Compound, Symmetry, System, Functional, Remark, Result, expt.
alpha-lead(II) oxide, No. 129, "chromium-for-lead substitution, 1 in 16", r²SCAN+rVV10, "doubtful: differences from other cells or methods may come from unequal k-meshes, smearings or other settings", maximum local spin moment 3.040 Bohr magnetons, -
monoclinic ferrous pyrophosphate (Fe2P2O7), No. 12, -, mBEEF, -, maximum local spin moment 3.705 Bohr magnetons, -
Sc2V2AsP3O16, Cm, -, HSE06, -, maximum local spin moment 1.874 Bohr magnetons, -
orthorhombic HfCuMgO4, No. 74, -, HSE06, -, maximum local spin moment 0.804 Bohr magnetons, -
monoclinic ordered W0.75Mo0.25S0.5Se1.5, No. 8, "neutral sulfur-on-tungsten antisite (next to 6 Se), 24-atom cell", LDA, -, maximum local spin moment 0.000 Bohr magnetons, -
orthorhombic AuCs4Br3, No. 65, "selenium-for-bromine substitution (site 1 of 2), 1 in 12", r2SCAN, doubtful: two programs disagree under PBEsol, maximum local spin moment 0.858 Bohr magnetons, -
monoclinic Cr3KS5, No. 12, "neutral vacancy on the chromium sublattice (site 4 of 4), 36-atom cell", ωB97X, not the ground state; doubtful: a reported test of magnetic order or of stability may not show what is said of it, maximum local spin moment 3.019 Bohr magnetons, -
monoclinic RhTiCoSe4, No. 8, "(010) face, 3.5 Å film", PBEsol, -, maximum local spin moment 0.000 Bohr magnetons, -
KFeMo2O8, P-3m1, "(10-10) surface, 4.9 Å film", vdW-DF2, -, maximum local spin moment 0.848 Bohr magnetons, -
monoclinic copper selenate (CuSeO4), No. 15, -, r2SCAN, -, maximum local spin moment 0.697 Bohr magnetons, "CuSeO4 (Pnma): ordered moment 0.9 μB (for Cu, 7.2 K)"
tetragonal RuRb2Cl4Br2, No. 139, "(100) face, 3.6 Å film", r²SCAN+SOC, -, maximum local spin moment 1.565 Bohr magnetons; maximum absolute m_orb over all atomic sites 0.109 Bohr magnetons, -
NiSr2O3Cl, -, "thin film exposing the (100) face, about 8 Å thick", r2SCAN, -, maximum local spin moment 0.933 Bohr magnetons, -
monoclinic MnSe2O5, No. 15, "(001) face, 12.7 Å film", r2SCAN, -, maximum local spin moment 4.391 Bohr magnetons, -
trigonal RhNbBaO6, No. 149, -, HSE06, -, maximum local spin moment 1.122 Bohr magnetons, -
tetragonal MnCaSrO4, No. 107, -, r2SCAN, -, maximum local spin moment 2.523 Bohr magnetons, -
Cs2MnBr6, Fm-3m, "(111) surface, 12.2 Å film", r²SCAN+rVV10, -, maximum local spin moment 3.272 Bohr magnetons, -
orthorhombic Si2CN4, No. 41, "manganese-for-silicon substitution, 25% Mn", HSE06, doubtful: two programs disagree under PBEsol, maximum local spin moment 3.012 Bohr magnetons, -
hexagonal Mn3LaGe2, No. 194, "copper-for-manganese substitution (7-fold site), 16.7% Cu", r2SCAN, -, maximum local spin moment 4.130 Bohr magnetons, -
Ba2Cu2CoO2S2, I4/mmm, -, r2SCAN, -, maximum local spin moment 2.421 Bohr magnetons, "ordered moment 4.45 μB (for Co, powder neutron diffraction)"
cubic MnCaF6, No. 225, "(001) face, 8.1 Å film", r2SCAN, -, maximum local spin moment 2.750 Bohr magnetons, -
monoclinic FeAsO4, P21/c, -, HSE06, not the ground state, maximum local spin moment 4.098 Bohr magnetons, "ordered moment 4.01 μB (for Fe, 4.2 K, time-of-flight neutron powder diffraction)"
orthorhombic ordered In0.5Ga0.5As0.5Sb0.5, No. 25, "neutral indium-on-arsenic antisite (site 3 of 3), 24-atom cell", LDA, -, maximum local spin moment 0.000 Bohr magnetons, -
rhombohedral RhCoCa3O6, No. 167, -, r2SCAN, -, maximum local spin moment 2.864 Bohr magnetons, "ordered moment 3.7 μB (for Co, along c, ordered trigonal prismatic Co site, neutron diffraction)"
triclinic GaVF6, No. 2, -, WC, -, maximum local spin moment 1.817 Bohr magnetons, -